Simulation summary

Crystal  Space group  Case  Theory  Remark  Result  experimental value
TiO2-II  Pbcn  (001) surface, 9.8 Å film  PBE+U  -  computed band gap 2.6 eV  TiO2 (Pbcn): band gap 3.18 eV (powder, nanostructure, valence-loss EELS and UV-VIS diffuse reflectance)
FePS3  C2/m  freestanding sheet, 2 layers  GGA-PBE  -  work function 5.1 eV  FePS3 (layered van der Waals crystal, C2/m): work function 4.9 eV ((001) face, UPS)
Pt3PdGeSi3  Pm  As replacing Si (next to 2 Pd, 4 Pt and 2 Si), under +1.5% of biaxial strain in the (100) plane (on the ordered crystal's own axes), 16.7% As  LAK  -  density of states within about 0.4 eV of the Fermi level 0.290 states/eV per atom  -
In3AlGa2P3As3  P31m  neutral In on the P site, 36-atom cell  PBE0  -  largest spin moment on one atom 0.250 μB  -
ordered Sn0.375Si0.625  P-43m  -  MS2  -  hole mass (harmonic mean over directions) 0.182 m_e  -
Fe  Fm-3m  (111) surface, 9.8 Å film  r2SCAN meta-GGA  doubtful  density of states within about 0.2 eV of the Fermi level 1.720 states/eV per atom  -
CaMgTe4  P21/c  -  GGA-PBE  -  hole mass (harmonic mean over directions) 0.528 m_e  -
Ti2OSSe  P-6m2  neutral missing Ti atom (3-fold site), 30-atom cell, from the pure elements  DFT-LDA  doubtful: it includes the strain energy of another functional's geometry  defect formation energy 2.7 eV  -
Mg4HfTiO8  C2/m  neutral H interstitial, 28-atom cell, from the pure elements  GGA-PBEsol  doubtful  defect formation energy 1.0 eV  -
C15 CaAl2  Fd-3m  neutral missing Al atom, 24-atom cell, Al-rich  r2SCAN meta-GGA  -  defect formation energy 1.5 eV  -
TiN  P63/mmc  (10-10) surface, 7.6 Å film  r2SCAN meta-GGA  -  work function 3.4 eV  TiN (Fm-3m): work function 4.7 eV
Mg5Se2Te3  C2/m  (100) surface, 4.6 Å film  rSCAN  doubtful: it includes the strain energy of another functional's geometry  surface energy 0.3 J/m2  -
TiCoSi  Pnma  (001) surface, 6.9 Å film  rev-vdW-DF2  doubtful: it includes the strain energy of another functional's geometry  surface energy 3.0 J/m2  -
hexagonal Na3Sb  P63/mmc  -  MACE-MPA-0 (machine-learned potential)  -  volume 29 Å³/atom  volume 29.48 Å³/atom (diffraction)
ordered InP0.5Sb0.5  -  thin (11-20)-oriented layer, about 8 Å thick (on the ordered crystal's own axes), with As for the outermost P  GGA-PBEsol  doubtful  density of states within about 0.2 eV of the Fermi level 0.442 states/eV per atom  -
Cs6O2ICl  P-6m2  (11-20) facet, 16.2 Å film  DFT-LDA  -  electron affinity 1.4 eV  -